Calculated properties

| Compound | Space group | System | Theory | Remark | Result | observed |
|---|---|---|---|---|---|---|
| Si4 Ti1 W1 | P4/nmm | - | vdW-DF-cx | doubtful: it includes the strain energy of another functional's geometry | ΔH_f -0.4 eV/atom | - |
| Sr2Ru2CP2 | C2/m | - | PBEsol | - | ΔH_f -0.7 eV/atom | - |
| Co2 Cu1 Pt1 Si6 Ti2 | Pm | - | MACE-MPA-0 (machine-learned potential) | doubtful: the cell's symmetry or starting geometry may have kept it from a lower structure | volume per atom 15 Å³ per atom | - |
| Al1 Ga1 In5 P7 | R3m | biaxially strained by +1.2% in the (0001) plane | r2SCAN | - | electron effective mass 0.12 m₀ | - |
| Ca1 Mg1 O10 Ti4 | Amm2 | +1% axial strain in the [001] direction | PBEsol | doubtful | electron effective mass 1.26 m₀ | - |
| B6 Y1 | Pm-3m | - | AM05 | - | density of states within about 0.2 eV of the Fermi energy 0.121 states/eV per atom | - |
| C₃H₉In | P4₂/n | under 4.5 GPa pressure | HSE06+D3(BJ) | - | calculated min. direct gap 5.222 eV; direction-averaged hole mass m_h (harmonic mean) 1.210 m₀ | - |
| Ca2 Cd1 O3 | Immm | - | r2SCAN+D3(BJ) | - | lowest ω_opt(Γ) (< 0 if imaginary) 125.6 cm-1; direction-averaged optical dielectric constant 4.056; static refractive index n(0) averaged over directions 2.014 | - |
| Br2 Cr2 O1 Te1 | Pmmn | under 1 GPa pressure | HSE12 | - | calculated bandgap energy 0.0 eV | - |
| Mg2MnGa3 | R-3m | - | SevenNet-l3i5 (machine-learned potential) | - | ΔH_f -0.2 eV/atom | - |
| Mg8 S1 Se7 | P3m1 | biaxially strained by -3% in the (0001) plane | evGW0@r2SCAN | - | calculated bandgap energy 4.4 eV | - |
| Al2 C1 La2 Ru2 | C2/m | - | HSE03 | - | calculated bandgap energy 0.0 eV | - |
| Mg7 Sn1 | Fm-3m | (001) plane strained biaxially by +3%, remaining dimensions unchanged | SCAN | - | calculated bandgap energy 0.0 eV | - |
| YTiMoIr2 | I-4m2 | - | HSE06 | - | volume per atom 19 Å³ per atom | - |
| CuTi4Al5 | P4/mmm | - | HSE06 | - | density of states within about 0.2 eV of the Fermi energy 0.485 states/eV per atom; G_Hill 83.84 GPa; Hill-averaged Young's modulus 204.6 GPa; stiffness matrix element C11 228.5 GPa; stiffness matrix element C12 63.69 GPa; stiffness matrix element C13 83.46 GPa | - |
| C4H6N2Se4 | P-1 | at 1 GPa | rVV10 | - | volume per atom 13 Å³ per atom | - |
| Ni1 O1 | R-3m | - | PET-OMat-S (machine-learned potential) | - | volume per atom 9 Å³ per atom | Ni1 O1 (Fm-3m): volume 9.12 Å³/atom (diffraction) |
| stannite Cu₂CdSnS₄ | I-42m | -1% axial strain in the [110] direction | HSE06 | - | average transverse strain 0.326 % | - |
| Al2 C3 Hf5 | R-3m | - | PBEsol | - | ΔH_f -0.8 eV/atom | - |
| AgAl3Bi2Se2 | P-4m2 | - | HSE06 | - | density ρ 5.597 g/cm³; average nearest-neighbor distance 2.596 Å; length of lattice vector a 4.289 Å; cell length c 12.33 Å; mean distance d_avg of the 4 nearest atoms from the Bi site 2.697 Å | - |
| Nb1 Ta1 | I4₁/amd | - | PBEsol | - | density of states within about 0.4 eV of the Fermi energy 1.377 states/eV per atom | - |
| Se1 Sn3 Te2 | P-3m1 | -1% axial strain in the [0001] direction | r2SCAN | - | volume per atom 30 Å³ per atom | - |
| Au2 Ge2 Np1 | I4/mmm | - | PBEsol+SOC | not the ground state | net spin moment 0.7 μB/atom | - |
| Ti4MnCu3 | P4/mmm | - | MACE-MPA-0 (machine-learned potential) | - | ΔH_f -0.1 eV/atom | - |